Computed values

GGA-PBE gives GaTi<sub>3</sub> (P4/mmm, #123) a volume of 16.6 Å³/atom. As measured, GaTi3 (P63/mmc) has a volume of 16.54 Å³/atom (diffraction).